Within DFT-r2SCAN, Yb3Ni7B2 in R-3m, no. 166 is found to have a maximum magnetic moment on an individual atom of 0.27 Bohr magnetons, a magnetization of 0.01 T and an absolute value of the spin polarization at EF of 22 %.
Within DFT-r2SCAN, Sr6NbO8 in Fm-3m is found to have a maximum magnetic moment on an individual atom of 0.42 Bohr magnetons, a magnetization of 0.00 T and an energy of the lowest non-ferromagnetic order relative to the ferromagnetic state of -10 meV per magnetic atom.
ZrCo4B4 in P42/n was studied in DFT-r2SCAN, where its maximum magnetic moment on an individual atom equals 0.70 Bohr magnetons, its magnetization equals 0.00 T, its absolute value of the spin polarization at EF equals 0.00 % and its energy of the lowest non-ferromagnetic order relative to the ferromagnetic state equals -26 meV per magnetic atom.
La11Cr4HfN20 in P4, no. 75 was studied in DFT-r2SCAN (remark: the magnetic order is undecided), where its maximum magnetic moment on an individual atom equals 0.20 Bohr magnetons, its magnetization equals 0.02 T, its absolute value of the spin polarization at EF equals 73 % and its energy of the lowest non-ferromagnetic order relative to the ferromagnetic state equals 1 meV per magnetic atom.
Ag2BiCu4O8 in Cmmm, no. 65 was studied in DFT-r2SCAN, where its maximum magnetic moment on an individual atom equals 0.48 Bohr magnetons, its magnetization equals 0.00 T, its absolute value of the spin polarization at EF equals 0.00 % and its energy of the lowest non-ferromagnetic order relative to the ferromagnetic state equals -7 meV per magnetic atom.
Th2CoGe2 in C2/m, no. 12 was studied in DFT-r2SCAN, where its maximum magnetic moment on an individual atom equals 1.03 Bohr magnetons, its magnetization equals 0.00 T, its absolute value of the spin polarization at EF equals 0.00 % and its energy of the lowest non-ferromagnetic order relative to the ferromagnetic state equals -36 meV per magnetic atom.
Within DFT-r2SCAN, KSrPtIrO6 in P21/m is found to have a maximum magnetic moment on an individual atom of 0.68 Bohr magnetons, a magnetization of 0.00 T and an energy of the lowest non-ferromagnetic order relative to the ferromagnetic state of -18 meV per magnetic atom.
When Ba3CoTa2O9 (P-3m1) is measured, the saturation moment per atom is 0.1033 μB (hexagonal (trigonal) triple perovskite, powder, 2.1 K, magnetisation isotherm). Ba3CoTa2O9 in P-3m1 was studied in r²SCAN+U (remark: the magnetic order is undecided), where its maximum magnetic moment on an individual atom equals 2.65 Bohr magnetons, its magnetization equals 0.00 T and its energy of the lowest non-ferromagnetic order relative to the ferromagnetic state equals 0.0 meV per magnetic atom.
Li3Fe6Ge4 in Immm, no. 71 was studied in DFT-r2SCAN, where its maximum magnetic moment on an individual atom equals 2.50 Bohr magnetons, its magnetization equals 0.00 T, its absolute value of the spin polarization at EF equals 0.00 % and its energy of the lowest non-ferromagnetic order relative to the ferromagnetic state equals -41.2 meV per magnetic atom.
As measured, NiMoO4 (C2/m) has an ordered moment of 1.62 μB (for Ni, 1.5 K, neutron powder diffraction). NiMoO4 in R-3 was studied in r²SCAN+U+rVV10, where its maximum magnetic moment on an individual atom equals 1.68 Bohr magnetons, its magnetization equals 0.00 T and its energy of the lowest non-ferromagnetic order relative to the ferromagnetic state equals -26 meV per magnetic atom.
Within DFT-r2SCAN, LaGdUO6 in P-3m1, no. 164 is found to have a maximum magnetic moment on an individual atom of 6.87 Bohr magnetons, a magnetization of 0.00 T and an energy of the lowest non-ferromagnetic order relative to the ferromagnetic state of -1 meV per magnetic atom.
Sm6WMo5O18 in P21, no. 4 was studied in r²SCAN+U (remark: 4f moments left out), where its maximum magnetic moment on an individual atom equals 1.68 Bohr magnetons, its magnetization equals 0.00 T and its energy of the lowest non-ferromagnetic order relative to the ferromagnetic state equals -72 meV per magnetic atom.
Rb12AgU5Br36 in P-1, no. 2 was studied in r²SCAN+U (remark: the magnetic order is undecided), where its maximum magnetic moment on an individual atom equals 1.93 Bohr magnetons and its magnetization equals 0.03 T.
Within r²SCAN+rVV10, MoIn31Sn15SbTe16 in P1, no. 1 is found to have a maximum magnetic moment on an individual atom of 2.57 Bohr magnetons, a magnetization of 0.00 T, an absolute value of the spin polarization at EF of 0.00 % and an energy of the lowest non-ferromagnetic order relative to the ferromagnetic state of -4 meV per magnetic atom.
Sr7AgPd8F48 in P-1 was studied in DFT-r2SCAN (remark: the magnetic order is undecided), where its maximum magnetic moment on an individual atom equals 0.54 Bohr magnetons and its magnetization equals 0.01 T.
TiMnNi4Cu3Al5 in R3m was studied in DFT-r2SCAN (remark: the magnetic order is undecided), where its maximum magnetic moment on an individual atom equals 3.69 Bohr magnetons, its magnetization equals 0.24 T, its absolute value of the spin polarization at EF equals 5 % and its energy of the lowest non-ferromagnetic order relative to the ferromagnetic state equals 4 meV per magnetic atom.